| Compound | Space group | Case | Method | Remark | Result | expt. |
|---|---|---|---|---|---|---|
| Er10NiAl3 | No. 194 | - | DFT-PBE | - | average volume per atom 25.9 A^3/atom | - |
| InAs | No. 129 | - | PBE+D3(BJ) | doubtful | D(E) averaged from about 0.2 eV below to about 0.2 eV above E_F 0.188 states/eV per atom; average v_F 4.862 10⁵ m/s | - |
| In4TeSeS2 | No. 156 | - | SevenNet-l3i5+D3(BJ) (machine-learned potential) | - | lowest zone-centre optic mode frequency (negative when imaginary) 16.16 1/cm | - |
| MoN | P63/mmc | -0.8% biaxial strain in the (0001) plane | DFT (LDA) | - | D(E) averaged from about 0.2 eV below to about 0.2 eV above E_F 0.380 states/eV per atom | - |
| CdAg | Pm-3m | - | PET-MAD-S 1.6 (machine-learned potential) | - | average volume per atom 18.8 A^3/atom | volume = 18.46 Å³/atom (diffraction) |
| TaNbTiN3 | No. 174 | - | DFT-PBEsol | - | D(E) averaged from about 0.4 eV below to about 0.4 eV above E_F 0.255 states/eV per atom | - |
| Li3Ag | No. 225 | - | DFT (LDA) | - | c44 23.55 GPa; ν_H 0.379 | - |
| perovskite BaSnO3 | - | - | HSEsol | - | calculated smallest direct gap 2.882 eV | smallest direct gap = 3.1 eV (cubic perovskite, single crystal, optical transmission) |
| InGa2N3 | No. 8 | - | DFT-PBE | - | shortest Ga–neighbor distance in the first coordination shell 1.941 Å; largest Ga–ligand distance in the first coordination shell 2.057 Å | - |
| LiBaBiTeO6 | F-43m | - | DFT-PBE | - | volumetric mass density 7.326 g/cc; average nearest-neighbour interatomic distance 2.138 Å; length of lattice vector a 8.057 Å; average nearest-neighbor distance at the 12-coordinate Bi site 2.849 Å | - |
| GaAlPSb | No. 156 | on the lattice of GaAlAsSb | PET-MAD-S 1.6 (machine-learned potential) | - | modulus of rigidity (Hill average) 32.70 GPa; Hill-averaged Young's modulus 79.60 GPa; c11 88.61 GPa; c12 26.88 GPa; c13 18.54 GPa; c33 118.9 GPa | - |
| SnGe3Se3Te | No. 6 | - | r2SCAN+rVV10 | - | calculated bandgap energy 0.63 eV | - |